hexagonal Hf4C2AsSe (space group P-6m2, #187), biaxially strained by -2.25% in the (0001) plane, cell otherwise fixed
functional: WC
computed Eg: 0.00 eV

YCoNi3Sn6 (space group Cm), -3% biaxial strain in the (001) plane
functional: HSE06
computed Eg: 0.00 eV

monoclinic AuZrPO5 (space group C2/c, #15), constrained to the AgZrPO5 lattice
functional: TM
computed Eg: 2.01 eV

AgCd2InS4 (space group Cm)
functional: HSE12
computed Eg: 1.61 eV

orthorhombic TaNbPd4 intermetallic (space group Cmmm, #65), -1% equibiaxial strain in (001)
functional: HSEsol
computed Eg: 0.00 eV

LaAu4Cd3 (space group P4/mmm)
functional: HSE06
computed Eg: 0.00 eV

rhombohedral Au (space group R-3m, #166)
functional: HSE06
computed Eg: 0.00 eV
measured: Au (Fm-3m): band gap = 0 eV (a metal, no gap)

orthorhombic SrPd5Ga2 intermetallic (space group Immm, #71), +2.4% equibiaxial strain in (100)
functional: SOGGA11
computed Eg: 0.00 eV

Ba2CdTe3 (space group Pnma)
functional: LAK
computed Eg: 1.95 eV

triclinic C3H5N9 (space group P-1, #2), biaxially strained by +2% in the (001) plane, cell otherwise fixed
functional: HSE06+D3
computed Eg: 4.71 eV

cubic chromium germanide (Cr3Ge) (space group Fm-3m, #225), -0.5% equibiaxial strain in (111)
functional: LDA
computed Eg: 0.00 eV
measured: unstrained Cr3Ge (A15, Pm-3n): band gap = 0 eV (a metal, no gap)

kyanite (Al2SiO5), -2.4% equibiaxial strain in (100)
functional: mBJ
computed Eg: 7.96 eV
measured: unstrained Al2SiO5 (kyanite, P-1): band gap = 9.4 eV (300 K, normal-incidence specular reflectance)